Pt2Cu2Te3S (I4/mmm) by r²SCAN => density 9.865 g/cc, mean nearest-neighbour (NN) spacing 2.617 Å, unit cell dimension a 5.370 Å, lattice constant c 10.88 Å, average distance d_avg from Te to the 6 nearest atoms 2.726 Å, average distance d_avg from S to the 6 nearest atoms 2.622 Å
TaTiPN (I-4m2) by LDA => density 8.982 g/cc, mean nearest-neighbour (NN) spacing 2.127 Å, unit cell dimension a 4.703 Å, lattice constant c 9.153 Å, average distance d_avg from N to the 6 nearest atoms 2.258 Å, average distance d_avg from P to the 6 nearest atoms 2.419 Å
CoNiFe14N4 (I4/mmm) by GGA-PBE => density 7.367 g/cc, mean nearest-neighbour (NN) spacing 2.042 Å, unit cell dimension a 5.336 Å, lattice constant c 15.13 Å, average distance d_avg from Co to the 12 nearest atoms 2.654 Å, average distance d_avg from Ni to the 12 nearest atoms 2.655 Å
CdZn5Te3Se3 (Cm) by LDA => density 5.800 g/cc, mean nearest-neighbour (NN) spacing 2.480 Å, unit cell dimension a 20.55 Å, lattice parameter b 4.140 Å, lattice constant c 7.177 Å, conventional unit cell angle β 96.62 deg
Hf₂Ga (I4/mcm) by r²SCAN => density 12.12 g/cc, mean nearest-neighbour (NN) spacing 2.773 Å, unit cell dimension a 6.676 Å, lattice constant c 5.245 Å, average distance d_avg from Hf to the 5 nearest atoms 2.860 Å; vs experiment: a = 6.69, c = 5.294 Å (diffraction)
ordered PbTe₀.₂₅Se₀.₇₅ (Pm-3m) by GGA-PBE => density 7.855 g/cc, mean nearest-neighbour (NN) spacing 3.159 Å, unit cell dimension a 6.319 Å, average distance d_avg from Se to the 6 nearest atoms 3.159 Å, average distance d_avg from Te to the 6 nearest atoms 3.159 Å
Zr₃ScN₄ (Pm-3m) by GGA-PBE => density 6.546 g/cc, mean nearest-neighbour (NN) spacing 2.282 Å, average distance d_avg from Sc to the 6 nearest atoms 2.282 Å, average distance d_avg from Zr to the 6 nearest atoms 2.282 Å
Sc₅AlN₆ (P31m) by GGA-PBEsol => density 3.668 g/cc, mean nearest-neighbour (NN) spacing 2.051 Å, unit cell dimension a 6.280 Å, lattice constant c 4.450 Å, average distance d_avg from Al to the 4 nearest atoms 1.990 Å, average distance d_avg from Sc to the 4 nearest atoms 2.141 Å
GeC₂N₄ (Pn-3m) by GGA-PBE => density 1.543 g/cc, mean nearest-neighbour (NN) spacing 1.290 Å, unit cell dimension a 6.901 Å, average distance d_avg from Ge to the 4 nearest atoms 1.779 Å
ordered AlSb₀.₇₅As₀.₂₅ (P-43m) by GGA-PBE => density 3.996 g/cc, mean nearest-neighbour (NN) spacing 2.594 Å, unit cell dimension a 6.107 Å, average distance d_avg from Sb to the 4 nearest atoms 2.680 Å, average distance d_avg from As to the 4 nearest atoms 2.542 Å
diindium pentatelluride (In₂Te₅) (I4/m) by GGA-PBEsol => density 6.195 g/cc, mean nearest-neighbour (NN) spacing 2.856 Å, unit cell dimension a 7.987 Å, lattice constant c 7.292 Å, average distance d_avg from In to the 4 nearest atoms 2.829 Å
GeSeS (Ima2) by PBE+D3(BJ) => density 3.784 g/cc, mean nearest-neighbour (NN) spacing 2.297 Å, unit cell dimension a 5.995 Å, lattice parameter b 5.884 Å, lattice constant c 9.139 Å, average distance d_avg from Se to the 2 nearest atoms 2.381 Å; vs experiment: GeSeS (β): density = 3.6 g/cm³ (after shock compression)
ordered Hf₀.₅Zr₀.₅S₂ (Pc) by GGA-PBEsol => density 5.710 g/cc, mean nearest-neighbour (NN) spacing 2.510 Å, unit cell dimension a 6.081 Å, lattice parameter b 5.995 Å, lattice constant c 6.348 Å, conventional unit cell angle β 90.19 deg
HfZrPt₂Se₈ (C2/m) by PBE+D3(BJ) => density 8.018 g/cc, mean nearest-neighbour (NN) spacing 2.578 Å, unit cell dimension a 11.78 Å, lattice parameter b 7.496 Å, lattice constant c 8.254 Å, conventional unit cell angle β 132.8 deg
Cu₂IrOsO₆ (R-3) by GGA-PBE => density 9.409 g/cc, mean nearest-neighbour (NN) spacing 1.934 Å, unit cell dimension a 5.192 Å, lattice constant c 13.73 Å, average distance d_avg from Os to the 6 nearest atoms 1.974 Å, average distance d_avg from Ir to the 6 nearest atoms 2.036 Å
Co₃Ge₂S₂ (R-3m) by GGA-PBEsol => density 6.955 g/cc, mean nearest-neighbour (NN) spacing 2.237 Å, unit cell dimension a 5.099 Å, lattice constant c 12.29 Å, average distance d_avg from S to the 3 nearest atoms 2.118 Å